Calculated properties

rhombohedral InNaSe2 (R-3m, No. 166), neutral Cu at an interstitial site, simulation box of 28 atoms | mBJ | calculated width of the largest electronic gap close to EF 1.572 eV | calculated HOMO-LUMO energy gap ΔEHL 0.000 eV
monoclinic Al2Ga2InN5 (Cm, No. 8), neutral vacant Al site (site 2 of 2), simulation box of 30 atoms | DFT (PBEsol) | calculated width of the largest electronic gap close to EF 1.078 eV | calculated HOMO-LUMO energy gap ΔEHL 0.194 eV
LaYAl2O6 (R32) | PBEsol0 | calculated width of the largest electronic gap close to EF 6.901 eV | calculated HOMO-LUMO energy gap ΔEHL 6.901 eV
monoclinic Cu2Na2TeO6 (C2/m, No. 12), neutral Na antisite on the Cu site, simulation box of 33 atoms | r2SCAN meta-GGA (remark: doubtful) | calculated width of the largest electronic gap close to EF 1.005 eV
LaCuOSe (P4/nmm) | DFT (PBEsol) | calculated width of the largest electronic gap close to EF 1.452 eV | calculated HOMO-LUMO energy gap ΔEHL 1.452 eV [expt.: band gap 2.8 eV (direct)]
21R-SiC (R3m, No. 160), Al incorporated on the Si sublattice (site 6 of 7), 14.3% Al substitution | GFN1-xTB (tight binding) | calculated width of the largest electronic gap close to EF 1.582 eV | calculated HOMO-LUMO energy gap ΔEHL 0.000 eV [expt.: undoped SiC (21R, R3m): band gap 2.86 eV (exciton energy gap, at 4.2 or 6 K)]
CdI2-type MgI2, S incorporated on the I sublattice, 1/18 substitution | r²SCAN+D3(BJ) | calculated width of the largest electronic gap close to EF 3.471 eV | calculated HOMO-LUMO energy gap ΔEHL 0.698 eV
spinel In2MgO4 (Fd-3m, No. 227), neutral vacant Mg site, simulation box of 28 atoms | DFT (PBEsol) | calculated width of the largest electronic gap close to EF 1.903 eV | calculated HOMO-LUMO energy gap ΔEHL 0.000 eV
monoclinic In3P2As (Cm, No. 8), neutral vacant As site, simulation box of 30 atoms | HSE06 hybrid DFT | calculated width of the largest electronic gap close to EF 0.814 eV | calculated HOMO-LUMO energy gap ΔEHL 0.249 eV | maximum atom-resolved spin moment 0.061 Bohr magnetons
willemite-II Si3N4, neutral H at an interstitial site, simulation box of 28 atoms | DFT (PBEsol) | calculated width of the largest electronic gap close to EF 3.899 eV | calculated HOMO-LUMO energy gap ΔEHL 0.000 eV [expt.: undoped Si3N4 (γ, spinel, Fd-3m): band gap 5.05 eV (direct)]
rocksalt MgO, P incorporated on the O sublattice, 1/16 substitution | DFT (PBEsol) | calculated width of the largest electronic gap close to EF 2.935 eV | calculated HOMO-LUMO energy gap ΔEHL 0.000 eV [expt.: undoped MgO (Fm-3m): band gap 7.8 eV]
trigonal MoWS3Se (P3m1, No. 156), Fe incorporated on the Mo sublattice, 1/4 substitution | PBE0 | calculated width of the largest electronic gap close to EF 0.736 eV | calculated HOMO-LUMO energy gap ΔEHL 0.736 eV | M_tot per cell 2 Bohr magnetons | maximum atom-resolved spin moment 2.990 Bohr magnetons
Bi2MnTe4, Sn incorporated on the Bi sublattice in a sheet, 25% Sn substitution | HSE06 hybrid DFT | calculated width of the largest electronic gap close to EF 0.481 eV | calculated HOMO-LUMO energy gap ΔEHL 0.000 eV | M_tot per cell 9.037 Bohr magnetons | maximum atom-resolved spin moment 4.478 Bohr magnetons
monoclinic ZrSnGe2Si2N8 (Pm, No. 6), neutral Zr antisite on the Si site (site 2 of 2), simulation box of 28 atoms | PBE0@PBE | calculated width of the largest electronic gap close to EF 3.662 eV | calculated HOMO-LUMO energy gap ΔEHL 3.662 eV
tetragonal Ga2S2Te (I41md, No. 109) | HSE06@PBE | calculated width of the largest electronic gap close to EF 2.863 eV | calculated HOMO-LUMO energy gap ΔEHL 2.863 eV
trigonal Nb2Ta2Sr2Ba3O15 (P3m1, No. 156), neutral Nb self-interstitial, simulation box of 24 atoms | DFT (PBE) | calculated width of the largest electronic gap close to EF 1.405 eV | calculated HOMO-LUMO energy gap ΔEHL 0.000 eV
In6TeSe3S2, I incorporated on the S sublattice in a sheet, 1/6 substitution | PBE+D4 | calculated width of the largest electronic gap close to EF 1.529 eV | calculated HOMO-LUMO energy gap ΔEHL 0.000 eV
orthorhombic Bi2O2S (Fmmm, No. 69), neutral vacant O site, simulation box of 25 atoms | DFT (PBE) | calculated width of the largest electronic gap close to EF 0.608 eV | calculated HOMO-LUMO energy gap ΔEHL 0.608 eV
zincblende AlAs | r2SCAN meta-GGA | calculated width of the largest electronic gap close to EF 1.848 eV | calculated HOMO-LUMO energy gap ΔEHL 1.848 eV [expt.: band gap 2.16 eV]
hexagonal AlInCu2O4 (P-6m2, No. 187) | RPBE | calculated width of the largest electronic gap close to EF 0.584 eV | calculated HOMO-LUMO energy gap ΔEHL 0.584 eV
wurtzite CdO (P63mc), under -1% of biaxial strain in the (0001) plane | PBEsol0 | calculated width of the largest electronic gap close to EF 1.859 eV | calculated HOMO-LUMO energy gap ΔEHL 1.859 eV [expt.: unstrained CdO (rock-salt, Fm-3m): band gap 0.8 eV (298 K, indirect)]
zincblende CdS (F-43m, No. 216), neutral S self-interstitial, simulation box of 32 atoms | HSE06@PBE | calculated width of the largest electronic gap close to EF 1.755 eV | calculated HOMO-LUMO energy gap ΔEHL 1.755 eV [expt.: undoped CdS (zincblende, F-43m): band gap 2.53 eV (0 K, direct)]
triclinic Pb2Li6NaKO8 (P1, No. 1), neutral vacant Pb site (site 1 of 2), simulation box of 36 atoms | B3LYP | calculated width of the largest electronic gap close to EF 2.096 eV | calculated HOMO-LUMO energy gap ΔEHL 2.096 eV | M_tot per cell 4 Bohr magnetons | maximum atom-resolved spin moment 0.771 Bohr magnetons
monoclinic Ba4ICl7 (Pm, No. 6) | DFT-LDA | calculated width of the largest electronic gap close to EF 3.891 eV | calculated HOMO-LUMO energy gap ΔEHL 3.891 eV